| crystal | symmetry | case | theory | remark | ω_max(Γ) [cm⁻¹] | experimental value |
|---|---|---|---|---|---|---|
| 2H-TaSe2 | P63/mmc | +1.6% uniaxial strain along [1-100] | rVV10 | without LO-TO splitting | 246 | - |
| Ba2Sb2O7 | Imma, orthorhombic | on the lattice of Sr2Sb2O7 | HSE06 | without LO-TO splitting | 840 | - |
| Li2TlBiBr6 | R-3 | - | GAM | without LO-TO splitting | 211 | - |
| Y4TiAl5 | P4/mmm | - | PET-OMat-S (machine-learned potential) | without LO-TO splitting | 309 | - |
| TiSn2Se4Te2 | C2/m, monoclinic | at 4.5 GPa | r²SCAN+D3(BJ) | without LO-TO splitting | 271 | - |
| ZnHgCdTe3 | Pmm2, orthorhombic | - | PET-OMat-S (machine-learned potential) | without LO-TO splitting | 169 | - |
| MgAu2SiSe4 | I-42m | - | PBEsol | without LO-TO splitting | 381 | - |
| Cd3Ni2Co | P4/mmm, tetragonal | on the lattice of CoNi2Ga3 | HSE06 | without LO-TO splitting | 325 | - |
| chalcopyrite MgSiAs2 | I-42d | -3% biaxial strain in the (110) plane | r²SCAN | without LO-TO splitting | 413 | - |
| SnCaS3 | R-3c, rhombohedral | - | PBEsol | without LO-TO splitting | 343 | - |
| SrPtTeO6 | P312 | -4.5% biaxial strain in the (0001) plane | PBEsol | without LO-TO splitting | 675 | - |
| AuTi5 | Cmmm, orthorhombic | - | HSE06 | without LO-TO splitting | 298 | - |
| BiAg3S4 | I-42m, tetragonal | - | SevenNet-0 (machine-learned potential) | doubtful: it relaxed to a cell whose proportions differ from the given one's by over 8%; without LO-TO splitting | 231 | - |
| IrCu4Al3 | P3m1 | - | PBEsol | without LO-TO splitting | 388 | - |
| Co2Mo | Immm, orthorhombic | +3% biaxial strain in the (001) plane | r²SCAN | without LO-TO splitting | 257 | - |
| HfTa2AsP2 | Amm2, orthorhombic | - | PET-MAD-S 1.6 (machine-learned potential) | without LO-TO splitting | 369 | - |
| ZnAgCd | P-6m2, hexagonal | - | HSE06 | without LO-TO splitting | 159 | - |
| Lu4N2O3 | C2/m, monoclinic | on the lattice of La4N2O3 | r²SCAN | without LO-TO splitting | 494 | - |
| Al3Sc2N5 | Imm2, orthorhombic | - | PET-OMat-S (machine-learned potential) | without LO-TO splitting | 740 | - |
| ZnCuRu2 | P4mm, tetragonal | - | PET-MAD-S 1.6 (machine-learned potential) | without LO-TO splitting | 260 | - |
| Ni2Si3 | P63/mmc, hexagonal | - | HSE06 | without LO-TO splitting | 387 | - |
| B19 IrMo | Pmma, orthorhombic | +1% biaxial strain in the (001) plane | MACE-MPA-0 (machine-learned potential) | without LO-TO splitting | 185 | - |
| LuLiC2O6 | R-3, rhombohedral | +2.4% uniaxial strain along [0001], other dimensions held | r²SCAN | without LO-TO splitting | 1442 | - |
| infinite-layer CuSrO2 | P4/mmm, tetragonal | - | PBEsol | without LO-TO splitting | 519 | CuSrO2 (Cmcm): highest zone-centre phonon 580 cm⁻¹ (single crystal, polarized far-infrared reflectivity fit) |